DFT results

We ran HSE06 on the (11-20) surface of YInSnBr6 in P312 (3.7 Å film) and found that its theoretical band gap is 3.17 eV. When LuO2 in C2/m is calculated with HSE06, the theoretical band gap is 5.92 eV. We ran SOGGA on Ga2IrLa5 in Pbam and found that its theoretical band gap is 0.00 eV. When Co4P4TeSe3 in Pc is calculated with HSE06, the theoretical band gap is 1.31 eV. When the (010) facet of Ni2GeSi in Pmc2_1 (slab thickness = 11.3 Å) is calculated with PBEsol, the theoretical band gap is 0.00 eV. When MgS in Cmc2_1 is calculated with DD-RSH-CAM, the theoretical band gap is 5.39 eV. We ran HSE06 on the (110) surface of La2CrGa6 in Fm-3m (6.3 Å film) (remark: not the ground state) and found that its theoretical band gap is 0.00 eV. We ran HSE06 on NiV6P in P3 and found that its theoretical band gap is 0.00 eV. We ran r2SCAN on the (110) facet of Zn3PtCa in Cmcm (slab thickness = 5.1 Å) and found that its theoretical band gap is 0.00 eV. When the (110) facet of AgHS in Ama2 (slab thickness = 6.5 Å) is calculated with LDA, the theoretical band gap is 2.27 eV. We ran HSE12s+SOC on WTaGe2Si2 in P4/mmm and found that its theoretical band gap is 0.00 eV. We ran r2SCAN on the (11-20) facet of CdKSbCl6 in P312 (slab thickness = 6.8 Å) and found that its theoretical band gap is 4.13 eV. When AlAgClBr3 in P1 is calculated with HSE06, the theoretical band gap is 4.69 eV. When the (100) facet of Ti4CO5 in C2/m (slab thickness = 12.2 Å) is calculated with HISS, the theoretical band gap is 0.00 eV. When UPTe in I4/mmm is calculated with HISS, the theoretical band gap is 0.00 eV. We ran PBEsol+SOC on Pt4Co3Fe2 in C2/m and found that its theoretical band gap is 0.00 eV. When Pu2AsP in P4/mmm is calculated with HSE06, the theoretical band gap is 0.00 eV. When Au2AgIn2 in Pmmn is calculated with HSE06, the theoretical band gap is 0.00 eV. We ran HSE06 on Ga4Co2Mg2SrBa in P4/mmm and found that its theoretical band gap is 0.00 eV. When the (110) facet of InIrY2 in P4/mmm (slab thickness = 9.7 Å) is calculated with r²SCAN+SOC, the theoretical band gap is 0.00 eV. When the (010) facet of AlNi2P in P2_1/c (slab thickness = 8.2 Å) is calculated with HSE06, the theoretical band gap is 0.00 eV. We ran r²SCAN+D3(BJ) on InSbS3 in Cm and found that its theoretical band gap is 1.04 eV. When the (11-20) facet of Ni2IrLa in R3m (slab thickness = 6.3 Å) is calculated with HISS+SOC, the theoretical band gap is 0.00 eV. When CuTi3 in P4/mmm is calculated with SG4, the theoretical band gap is 0.00 eV. We ran HSE06 on the (100) facet of Sn2PtPd2 in Cmc2_1 (slab thickness = 4.3 Å) and found that its theoretical band gap is 0.00 eV. When the (100) facet of Zn2Cd3Te5 in I-4m2 (slab thickness = 8.9 Å) is calculated with HSE06, the theoretical band gap is 2.29 eV. When Zn0.40Cd0.60Te (alloy, F-43m) is measured, the band gap is 1.84 eV (film, 4.5 K, exciton photoluminescence plus binding energy). When the (110) facet of CoCr2 in I4/mmm (slab thickness = 8.5 Å) is calculated with HSE06, the theoretical band gap is 0.00 eV. When the (100) surface of Ba2Si3O8 in P21/c (12.4 Å film) is calculated with HSEsol, the theoretical band gap is 5.38 eV. When the (11-20) facet of Sn2InTe3 in P-3m1 (slab thickness = 6.6 Å) is calculated with r2SCAN, the theoretical band gap is 0.00 eV. We ran HSE06 on the (10-11) facet of HfMgO3 in R-3 (slab thickness = 17.5 Å) and found that its theoretical band gap is 5.27 eV. We ran optB88-vdW on a sheet of TeO3 in C2/m (2 layers) and found that its theoretical band gap is 2.70 eV. Experimentally, bulk TeO3 (R-3c) has a band gap of 3.1 eV (reanalysis of a published diffuse reflectance spectrum). When the (110) facet of IrSc2Mg in Fm-3m (slab thickness = 4.7 Å) is calculated with HSE06, the theoretical band gap is 0.00 eV.